{"formula": "tetragonal W9InAs2", "sg": "P4/mmm", "xc": "a learned potential, on a structure that the potential relaxed and DFT didn't", "MLIP-relaxed volume (no DFT relaxation) [Å³ per atom]": 16.77, "formation energy from a machine-learning potential on its own relaxed structure without DFT relaxation [eV/atom]": 0.042, "machine-learned force field energy above the hull of competing phases (MLFF-optimised geometry, not optimised by DFT) [meV/atom]": 116}
{"formula": "CaY8PtTe8", "sg": "R-3", "xc": "r2SCAN+rVV10", "cell volume per atom [Å³ per atom]": 29.2}
{"formula": "hexagonal Co3Ni2Te", "sg": "P63/m", "xc": "DFT (r2SCAN)", "maximum on-site magnetic moment [μB]": 2.01, "magnetic polarization J [T]": 0.90, "absolute DOS spin polarization at EF [%]": 41, "energy change from FM to the most stable non-FM ordering [meV per magnetic atom]": 44}
{"formula": "hexagonal CuAuAl2O4", "sg": "P-6m2", "xc": "DFT (r2SCAN)", "compression modulus [GPa]": 192}
{"formula": "Au", "sg": "P-3m1", "observed": "Au (Fm-3m): volume 16.96 Å³/atom (diffraction)", "xc": "r2SCAN+rVV10", "cell volume per atom [Å³ per atom]": 18.6}
{"formula": "rhombohedral NaLuO2", "sg": "R-3m", "xc": "DFT (r2SCAN)", "r2SCAN-calculated ε_inf": 3.42}
{"formula": "(001)-oriented tetragonal Ca3PbSe4 surface", "sg": "I4/mmm", "xc": "r2SCAN+rVV10", "γ_surf [J/m²]": 0.51}
{"formula": "orthorhombic Ta2FeIrGeSb", "sg": "Pmn21", "xc": "r2SCAN+rVV10", "compression modulus [GPa]": 206}
{"formula": "rhombohedral Sr2NiIr", "sg": "R3m", "xc": "r2SCAN+rVV10", "ρ [g/cc]": 5.90, "formation energy with respect to competing phases [meV/atom]": -4, "crystal binding energy relative to isolated atoms [eV/atom]": 4.27, "total density of states (TDOS) at EF [per eV per atom]": 1.07}
{"formula": "hexagonal Dy2O2S (dysprosium oxysulfide)", "sg": "P63/mmc", "observed": "Dy2O2S (P-3m1): density 7.88 g/cm³ (X-ray)", "xc": "DFT (r2SCAN)", "ρ [g/cc]": 7.87, "formation energy with respect to competing phases [meV/atom]": 12}
{"formula": "(112)-oriented tetragonal LaNiIrAs2 surface", "sg": "P4/nmm", "xc": "RPBE", "DFT-RPBE adsorption energy Ead of molecularly adsorbed CO2 [eV]": -0.74}
{"formula": "rhombohedral Th2GeC", "sg": "R-3m", "xc": "DFT (r2SCAN)", "ρ [g/cc]": 9.72, "formation energy with respect to competing phases [meV/atom]": 108, "crystal binding energy relative to isolated atoms [eV/atom]": 6.40, "total density of states (TDOS) at EF [per eV per atom]": 0.37}